HfTi<sub>3</sub> (space group P-6m2), at the lattice parameters of HfZr<sub>3</sub>; RPBE; near-Fermi-level density of states (DOS, window half-width ≈ 0.2 eV) 1.392 states/eV per atom; Fermi velocity averaged over the Fermi surface 2.201 10⁵ m/s
GeIn3SbS7 (space group P3m1); HSE06; calculated E<sub>g</sub>^dir 1.444 eV
Ga2Te2S, sheet; r2SCAN; near-Fermi-level density of states (DOS, window half-width ≈ 0.2 eV) 0.350 states/eV per atom
SrCu2O2 (space group I41/amd), +1.6% biaxial strain in the (001) plane; PBE; strain along the (001) plane normal -1.120 %
BiAlO<sub>3</sub> (space group R3m); PBE; heat of formation -2.03 eV per atom
zinc-blende AlSb; HSE06@PBE; calculated electronic band gap 1.75 eV [observed: band gap 1.6 eV (zincblende, 0 K)]
NiSnCl<sub>6</sub> (space group R3); rev-vdW-DF2 (remark: doubtful); harmonic mean of the directional hole effective masses 4.029 m_0
TiTaC (space group P3m1); SevenNet-l3i5 (machine-learned potential); heat of formation -0.67 eV per atom
CaMnB<sub>3</sub>O<sub>7</sub> (space group Cmme); r2SCAN; maximum atom-resolved spin moment 3.750 μB
MnFeNi<sub>6</sub> (space group Cmmm), (001)-plane biaxial strain: +3%, cell clamped out of plane; MEAM (force field); E<sub>strained</sub> − E<sub>unstrained</sub> 22.96 meV atom⁻¹; ⟨σ<sub>∥</sub>⟩ (tension positive) 10.11 GPa
NbWS<sub>4</sub> (space group P-6m2); r2SCAN (remark: doubtful: it includes the strain energy of another functional's geometry); heat of formation -1.05 eV per atom
Ti<sub>3</sub>VO<sub>8</sub> (space group P2/m); r2SCAN; heat of formation -3.12 eV per atom
tetragonal SiS2 (space group I-42d), -1.5% biaxial strain in the (001) plane; r2SCAN; volume 22.0 Å³ per atom [observed: unstrained SiS2 (I-42d): volume 21.34 Å³/atom (diffraction)]
SrRuO<sub>3</sub> (space group Pnma), uniaxially strained by -3% along [001], zero transverse strain; PBEsol; calculated electronic band gap 0.00 eV [observed: unstrained SrRuO3 (Pnma): band gap 0 eV (a metal, no gap)]
AgHf<sub>2</sub>Sb<sub>3</sub> (space group P-4m2); r2SCAN; near-Fermi-level density of states (DOS, window half-width ≈ 0.2 eV) 0.415 states/eV per atom
SrCaScIrO6 (space group F-43m); vdW-DF2; net magnetization 0.00 μB per atom